Computed values

Q: What does optB88-vdW give for intermetallic Rh₄NiPtAl₆ (I4/mmm)?
A: The formation energy per atom is -0.95 eV per atom.

Task: estimate the HSE06 result for YRhAuAg (Pmmm).
Answer: calculated Eg 0.00 eV

Q: What does r2SCAN+rVV10 give for intermetallic Ti₂Ru₄AgAl₃ (P4mm)?
A: The formation energy per atom is -0.67 eV per atom.

Q: What does r²SCAN give for MoSnO4 (P213) (+3% biaxial strain in the (001) plane)?
A: The calculated Eg is 3.27 eV.

Task: estimate the vdW-DF-cx result for AgTeF₆ (Fm3̄m) ((111) in-plane biaxial strain of +1.6%).
Answer: electronic density of states near the Fermi level (within about 0.2 eV) 0.166 states/eV per atom, E_strained − E_unstrained 0.586 meV per atom and mean biaxial stress (tension positive) 0.315 GPa

Q: What does r²SCAN give for ordered In₀.₅Ga₀.₅Se (Cc)?
A: The ρ is 5.174 g/cm3, the average distance from each atom to its closest neighbor is 2.533 Å, the unit-cell parameter a is 9.708 Å, the b-axis length is 9.304 Å, the lattice constant c is 6.459 Å and the β angle of the conventional unit cell is 131.1 degrees.

Q: What does rVV10 give for anorpiment (As₂S₃) (P1̄)?
A: The formation energy per atom is -0.24 eV per atom.
Experimentally, As2S3 (P21/c) has a formation enthalpy of -91.61 kJ/mol (298 K, fluorine bomb calorimetry).

Q: What does BLYP give for LaSi₂Sb (P4/mmm) (remark: doubtful)?
A: The electronic density of states near the Fermi level (within about 0.4 eV) is 0.583 states/eV per atom.

Task: estimate the PBEsol result for intermetallic MnAlSn (Pnma) ((001) in-plane biaxial strain of -1.6%).
Answer: E_strained − E_unstrained 4.249 meV per atom and mean biaxial stress (tension positive) -2.847 GPa

Task: estimate the PBEsol result for CsNa₂TlCl₄ (cesium sodium thallium chloride) (P2/m).
Answer: average volume per atom 28.5 Å³ per atom

Task: estimate the r²SCAN result for Na₂FrAsSe₄ (I4̄2m).
Answer: static k value 7.2

Q: What does PBEsol give for Li₂GeSe₂Te (Imm2)?
A: The lowest Γ-point phonon frequency excluding acoustic modes (imaginary reported as negative) is 48.48 cm⁻¹.

Task: estimate the PBEsol result for MoSi2-type AlAu₂.
Answer: average volume per atom 16.1 Å³ per atom

Task: estimate the PET-MAD-S 1.6 (machine-learned potential) result for Ga₄NAs₂Sb (I4̄).
Answer: K0 75 GPa

Q: What does B1WC give for CdB₂GeO₆ (R3̄)?
A: The calculated smallest direct gap is 5.490 eV.

Q: What does LDA give for Cd₂PbSSe₂ (P3m1)?
A: The K0 is 73 GPa.

Task: estimate the PBEsol result for LaYO₂ (lanthanum yttrium oxide) (R3̄m) (under 4.5 GPa pressure) (remark: without LO-TO splitting).
Answer: highest optical phonon frequency at Γ 591 cm⁻¹

Q: What does PBEsol give for intermetallic LaY₂In₃ (P4/mmm) (remark: without LO-TO splitting)?
A: The highest optical phonon frequency at Γ is 149 cm⁻¹.

Q: What does PET-OMat-S (machine-learned potential) give for HfNiSi₄ (hafnium nickel silicide) (R3̄m)?
A: The elastic stiffness c44 is 75.97 GPa, the Poisson's ratio (Voigt–Reuss–Hill average) is 0.291, the speed of sound (longitudinal, polycrystalline) is 5.947 km/s, the polycrystalline shear wave velocity is 3.230 km/s and the ΘD (elastic) is 428.7 K.

Task: estimate the r2SCAN+SOC result for Ba2PbS3 (P-3m1).
Answer: calculated smallest direct gap 2.001 eV

Task: estimate the LDA result for intermetallic Sc₂Ru₃Ni (R3̄m).
Answer: electronic density of states near the Fermi level (within about 0.2 eV) 0.672 states/eV per atom

Q: What does MACE-MPA-0 (machine-learned potential) give for Zr4Cr (R-3m)?
A: The formation energy per atom is 0.14 eV per atom.

Task: estimate the r²SCAN result for ordered Sn₀.₅Ge₀.₂₅Si₀.₂₅ (R3m).
Answer: formation energy per atom 0.09 eV per atom

Q: What does PBEsol give for InCdNO (Pmc2₁) (at the lattice parameters of ZnInNO)?
A: The lowest Γ-point phonon frequency excluding acoustic modes (imaginary reported as negative) is 22.60 cm⁻¹.